DFT results

In3Al3P2As4 in P3m1 | r²SCAN | volume: 24.7 Å^3/atom
Cr4W4Ta in I4/mmm, no. 139, (001) plane strained biaxially by -2% | PBEsol | N(E) within ~0.2 eV of E_F: 0.537 states/eV per atom | elastic strain energy: 18.38 meV atom⁻¹ | average in-plane stress (tensile positive): -10.96 GPa
ZnCdMg4S6 in P2/m, no. 10 | SCAN0 | computed minimum vertical band gap: 3.788 eV
Li6AsSb in P-6m2, no. 187 | PBEsol | harmonic mean of the directional hole effective masses: 0.408 m0 | VRH shear modulus G: 27.27 GPa | isotropic Young's modulus in the Voigt–Reuss–Hill (VRH) scheme: 63.80 GPa | second-order elastic constant C11: 81.41 GPa | second-order elastic constant C12: 19.21 GPa
AlCu3Ca2Ge4 in P-4m2, no. 115 | PBEsol | N(E) within ~0.2 eV of E_F: 0.258 states/eV per atom
Ni3TiSiGe in P-6m2, no. 187 | PBEsol | power reflection coefficient at 589 nm: 45.83 % | real part of the complex refractive index at 589 nm: 3.544 | extinction coefficient k at 589 nm: 2.350 | real part of the complex refractive index at 193 nm: 1.701 | extinction coefficient k at 193 nm: 2.389
CuAgSeO4 in I-4, no. 82, constrained to the AgCuSO4 lattice | PBEsol | N(E) within ~0.2 eV of E_F: 0.207 states/eV per atom
Cu4PtNb in F-43m, no. 216, (001) plane strained biaxially by +3.6% | LDA | N(E) within ~0.2 eV of E_F: 0.608 states/eV per atom
NbIr3Ga2 in P4/mmm, at 5 GPa | r²SCAN | a: 2.903 Å | length of lattice vector c: 10.11 Å | ρ_calc: 15.76 g/cm3 | average distance from each atom to its closest neighbor: 2.615 Å | average distance from the Nb site to its 12 nearest neighbors: 2.838 Å
C8H8I4 in P21/c, no. 14, under uniaxial strain of +2% in the [010] direction | r²SCAN+D3(BJ) | a: 6.804 Å | unit cell dimension b: 13.39 Å | length of lattice vector c: 8.539 Å | ρ_calc: 3.288 g/cm3 | average distance from each atom to its closest neighbor: 1.345 Å | minimum first-shell coordination distance d_min of I: 2.106 Å
Bi3SbS3 in P21/m, +1% biaxial strain in the (100) plane | PBEsol | volume: 30.1 Å^3/atom
SnTi3 in Cmcm, no. 63, (001) plane strained biaxially by -4.5% | r²SCAN+D3(BJ) | computed energy band gap: 0.00 eV
WNb2TaSe8 in Imm2, no. 44 | GFN1-xTB (tight binding) | volume: 17.7 Å^3/atom
Zn4Hg2S2Te3Se in Cm, no. 8 | PBEsol | volume: 26.1 Å^3/atom
hafnium titanate (HfTiO4) in I-4m2, no. 119 | PBEsol (remark: doubtful: two programs disagree under PBEsol) | volume: 12.7 Å^3/atom
Pt5NiP in P4/mmm | PBEsol+DMFT | highest long-lived on-site d-electron moment in the paramagnetic (PM) phase: 0.569 μ_B | largest unscreened (instantaneous) d-shell local moment: 1.070 μ_B | quasiparticle mass enhancement: 1.471
ReUB3 in P63/mmc, no. 194, (0001) plane strained biaxially by +3.6% | r²SCAN+SOC | N(E) within ~0.2 eV of E_F: 0.952 states/eV per atom | elastic strain energy: 55.38 meV atom⁻¹ | average in-plane stress (tensile positive): 20.12 GPa
TaMoCo5Cu in P4/mmm | PBEsol | speed of sound (shear waves, polycrystal): 3.441 km s⁻¹ | Debye temperature from elastic wave velocities: 505.6 K
Pt2TaMg in Fm-3m, no. 225 | r²SCAN | ΔE_f: -0.67 eV/atom
CuY in Cmcm, no. 63 | HSE06 | N(E) within ~0.2 eV of E_F: 0.627 states/eV per atom | average Fermi velocity: 3.821 10⁵ m/s | VRH shear modulus G: 22.47 GPa | isotropic Young's modulus in the Voigt–Reuss–Hill (VRH) scheme: 60.46 GPa | Poisson's ratio (Voigt–Reuss–Hill average): 0.345 | polycrystalline longitudinal sound velocity: 4.069 km s⁻¹ [measured: CuY (Pm-3m): Poisson's ratio 0.3 (from measured elastic constants)]
NiTl2Cl5 in I4mm, no. 107 | HSE06 | volume: 29.8 Å^3/atom
Ru4MnGe3 in I4/mmm, no. 139 | r²SCAN | ΔE_f: -0.26 eV/atom
TaCsI6 in C2/m, no. 12 | HSE06 | volume: 51.6 Å^3/atom
Cu6Ni5Mn in Immm, no. 71, at 9 GPa | r²SCAN+rVV10 | computed energy band gap: 0.00 eV
FeRu4In5 in P4/mmm | MS-PBEl | N(E) within ~0.2 eV of E_F: 0.745 states/eV per atom | spin polarisation in the vicinity of the Fermi level: -13.49 % | maximum site-projected spin moment: 2.473 μ_B
Sr2FeIr4Ge3 in P-4m2 | r²SCAN | computed energy band gap: 0.00 eV
H4MnSb3NS6 in R3, no. 146 | r²SCAN | maximum site-projected spin moment: 4.473 μ_B
Ag3Cu2Mn3 in Immm, no. 71 | PET-OMat-S (machine-learned potential) | ΔE_f: 0.21 eV/atom
ZrSSe in P63mc | LDA+SOC | harmonic mean of the directional hole effective masses: 0.270 m0
tantalum monoxide (TaO) in P4/nmm, no. 129 | HSE06 (remark: doubtful: it includes the strain energy of another functional's geometry) | ΔE_f: -1.70 eV/atom
PtSnHfSe6 in P3m1, no. 156 | r²SCAN+D3(BJ) | ρ_calc: 7.345 g/cm3 | average distance from each atom to its closest neighbor: 2.626 Å | a: 3.757 Å | length of lattice vector c: 17.87 Å | average distance from the Hf site to its 6 nearest neighbors: 2.666 Å
hcp zinc | WC | computed energy band gap: 0.00 eV [measured: band gap 0 eV (a metal, no gap)]